Simulation summary

Calculations on HfNbO4 (space group P-4m2, tetragonal) with BLYP yield a formation energy from the elements of -3.0 eV/atom.
Calculations on GeSb2Se4 (space group I-4m2, tetragonal) with DFT (LDA) yield a formation energy from the elements of -0.2 eV/atom.
Calculations on K2LiVS4 (space group Fddd, orthorhombic) with DFT (LDA) yield a cell volume per atom of 23 Å³/atom.
With MACE-MPA-0 (machine-learned potential), we obtain for NbTiS4 (space group Pmn21, orthorhombic) (remark: doubtful: it relaxed to a cell whose proportions differ from the given one's by over 8%) a bulk modulus B of 72 GPa.
Calculations on zinc chromite (space group I41/amd, tetragonal) with DFT-PBE yield a magnetic moment per atom of 0.0 μ_B/atom.
With AM05, we obtain for ZrVN2 (space group P-6m2, hexagonal) (on the lattice of ZrTiN2) a mean density of states in a window of roughly ±0.2 eV centred on EF of 0.646 states/eV per atom.
With DFT-PBEsol, we obtain for BaCaZr2O6 (space group Pmm2) a formation energy from the elements of -3.3 eV/atom.
With WC, we obtain for Li2AgHF2 (space group P-3m1, trigonal) (-1.5% biaxial strain in the (0001) plane) (remark: doubtful) a mean density of states in a window of roughly ±0.2 eV centred on EF of 0.087 states/eV per atom.
Calculations on SrAg2Hg (space group Cmcm, orthorhombic) (+2.4% uniaxial strain along [001]) with r²SCAN+SOC yield a mean density of states in a window of roughly ±0.2 eV centred on EF of 0.409 states/eV per atom.
With DFT-PBEsol, we obtain for Ga3AsSb2 (space group P3m1) (+3.6% uniaxial strain along [1-100], other dimensions held) an average distance from each atom to its closest neighbor of 2.569 Å, a shortest center-to-vertex distance in the Sb coordination polyhedron of 2.637 Å and a longest center-to-vertex distance in the Sb coordination polyhedron of 2.670 Å.
In the lab, unstrained CuI (F-43m) shows a band gap of 2.95 eV. With DFT (LDA), we obtain for CuI (space group P4/nmm) (+1% uniaxial strain along [110]) a calculated band gap of 1.7 eV.
With DFT-PBEsol, we obtain for PZT 50/50 (space group Cm, monoclinic) a cell volume per atom of 14 Å³/atom.